Computed values

| Compound | Space group | Case | Functional | Remark | Result | expt. |
|---|---|---|---|---|---|---|
| tetragonal Zn₂NiCoZr₂Sc₂ | I4mm, #107 | - | HSE06 | - | B_0 103 GPa | - |
| TaRu3Ga2 | P4/mmm | - | r2SCAN+SOC | - | formation energy -0.50 eV per atom | - |
| tetragonal Be₄HgS₅ | I-4m2, #119 | - | r2SCAN | - | formation energy -0.99 eV per atom | - |
| tetragonal WTa₂C₂Si | I4mm, #107 | - | MACE-MPA-0 (machine-learned potential) | - | G_H 56.76 GPa; VRH Young's modulus 158.6 GPa; elastic stiffness constant C11 436.6 GPa; elastic stiffness constant C12 253.9 GPa; elastic stiffness constant C13 149.6 GPa; elastic stiffness constant C33 360.1 GPa | - |
| BeMn3O6 | R3 | - | PBEsol+SOC | - | net magnetic moment μ 0.10 Bohr magnetons per atom | - |
| GaS | Fmm2 | - | HSE06+D3 | - | calculated energy band gap 2.47 eV | GaS (2H beta layered hexagonal, P63/mmc): band gap 2.58 eV (300 K, optical absorption) |
| monoclinic SnZrS₂Se₂ | Pm, #6 | P = 6 GPa | r2SCAN+D3(BJ) | without LO-TO splitting | ω_max(Γ) 343 cm^-1 | - |
| zinc-blende ZnS | F-43m | +0.5% biaxial strain in the (111) plane | r2SCAN | - | length of lattice vector a 5.399 Å; calculated density 4.113 g/cm3; mean NN distance 2.335 Å; smallest first-neighbour distance of sulfur 2.335 Å; longest S bond length in the first coordination shell 2.339 Å; relative change in the (111) interplanar spacing -0.337 % | unstrained ZnS (F-43m): a = 5.41 Å (quoted from Landolt-Börnstein); unstrained ZnS (zinc blende, F-43m): density 4.1 g/cm³ (average for mineral) |
| tetragonal HgCu₂SiSe₄ | I-42m, #121 | - | r2SCAN | - | formation energy -0.35 eV per atom | - |
| PdSb2 | Pnnm | -1.2% uniaxial strain along [010] | PET-OMAD-S (machine-learned potential) | - | strain energy 1.234 meV/atom; applied uniaxial stress (σ > 0 for tension) -1.384 GPa | - |
| RhPSe | P213 | - | PET-OMat-S (machine-learned potential) | without LO-TO splitting | ω_max(Γ) 390 cm^-1 | - |
| orthorhombic Pd₂WNb | Pmmm, #47 | - | OFR2 | doubtful | ⟨v_F⟩ 4.081 10⁵ m/s | - |
| rhombohedral La₂PSe | R-3m, #166 | - | HSE06 | doubtful: it includes the strain energy of another functional's geometry | formation energy -2.09 eV per atom | - |
| rhombohedral ordered Cs₀.₅RbNa₁.₅P | R-3m, #166 | - | PBEsol | - | cell volume per atom 35.0 Å³ per atom | - |
| orthorhombic Ga₅Ti₃ | Pmmm, #47 | - | HSE12 | - | calculated energy band gap 0.00 eV | - |
| CdAlSiN3 | P21 | +3% biaxial strain in the (100) plane | HSEsol | - | lowest zone-center optical phonon frequency (negative if imaginary) 111.9 cm^-1 | - |
| monoclinic Y₂CaF₈ | C2/m, #12 | - | B3LYP | - | Debye temperature from elastic constants 368.5 K | - |
| hexagonal LaCO₃F | P-62m, #189 | +2.4% shear deformation between [0001] and [11-20] | PBEsol | - | static ε_r 14.2 | - |
| rhombohedral ZnSnSe₂ | R3m, #160 | P = 1 GPa | r2SCAN+rVV10 | - | calculated min. direct gap 0.851 eV | - |
| cubic Al₂NiMo | Fm-3m, #225 | (001) in-plane biaxial strain of +3% | PBEsol | without LO-TO splitting | ω_max(Γ) 318 cm^-1 | - |
| tetragonal ordered Sr₀.₅Ca₀.₅WO₄ | I-4, #82 | - | SCAN+rVV10 | doubtful | electron band mass 3.57 mₑ | - |
| Ti3MoIr2 | Cmmm | +0.5% biaxial strain in the (001) plane | HISS | - | density of states within about 0.2 eV of the Fermi energy 0.116 states/eV per atom; strain energy 1.282 meV/atom; direction-averaged in-plane stress σ_ip (positive for tension) 2.811 GPa | - |
| NaPtAgGe2 | I-4m2 | - | PBEsol | - | elastic stiffness constant C33 118.7 GPa; elastic stiffness constant C44 17.39 GPa; Poisson's ratio (Hill) 0.402; longitudinal sound speed in the polycrystalline material 3.440 km s⁻¹; speed of sound (shear waves, polycrystal) 1.393 km s⁻¹; Debye temperature from elastic constants 175.4 K | - |
| monoclinic SbSAt | P2₁/m, #11 | - | LDA | - | speed of sound (shear waves, polycrystal) 1.014 km s⁻¹; Debye temperature from elastic constants 106.1 K | - |
| rhombohedral HfSnO₃ | R3m, #160 | - | r2SCAN+rVV10 | - | formation energy -2.76 eV per atom | - |
| monoclinic MoSeTe | Pm, #6 | - | HSE06+D3(BJ) | without LO-TO splitting | ω_max(Γ) 343 cm^-1 | - |
| AgGaSe2 | P-4m2 | - | r2SCAN | - | formation energy -0.51 eV per atom | AgGaSe2 (I-42d): formation enthalpy -239.4 kJ/mol, or -0.6203 eV/atom (298 K, EMF) |
| rhombohedral SnCdAg₂Br₆ | R3, #146 | - | PBEsol | - | harmonic mean of the directional hole effective masses 0.945 mₑ; G_H 7.03 GPa; VRH Young's modulus 19.88 GPa; elastic stiffness constant C11 47.73 GPa; elastic stiffness constant C12 33.26 GPa | - |
| orthorhombic In₂YLaS₆ | Pmn2₁, #31 | - | r2SCAN | - | harmonic mean of the directional hole effective masses 0.631 mₑ; Γ-point frequency of the computational cell's topmost phonon branch 326.8 cm^-1 | - |
| monoclinic calcium metatantalate (CaTa₂O₆) | C2/m, #12 | - | PBEsol | - | average high-frequency dielectric constant 4.004; directionally averaged long-wavelength refractive index 2.001 | - |
| monoclinic GaIn₂NaI₄ | P2/m, #10 | - | r2SCAN | - | smallest first-neighbour distance of indium 3.462 Å; longest In bond length in the first coordination shell 3.499 Å | - |
| Mg2Sc2Cu | I4/mmm | -0.5% uniaxial strain along [100] | r2SCAN | without LO-TO splitting | ω_max(Γ) 265 cm^-1 | - |